First-principles data

According to PBE0, thallium gallium telluride (No. 140) has a V/N of 31.7 Å3/atom. As measured, it has a volume of 30.48 Å³/atom (diffraction). According to BLYP, jalpaite Ag$_{3}$CuS$_{2}$ (remark: it relaxed far from the starting structure) has a V/N of 23.3 Å3/atom. When Ag3CuS2 (I41/amd) is measured, the volume is 18.41 Å³/atom (diffraction). According to HSEsol, LaOs2 (P63/mmc) has a V/N of 18.6 Å3/atom. In experiments on LaOs2 (Fd-3m), the volume is 19.29 Å³/atom (diffraction). According to optB86b-vdW, modified-fluorite ruthenium dioxide has a V/N of 9.5 Å3/atom. Experiment gives RuO2 (P42/mnm) a volume of 10.45 Å³/atom (diffraction).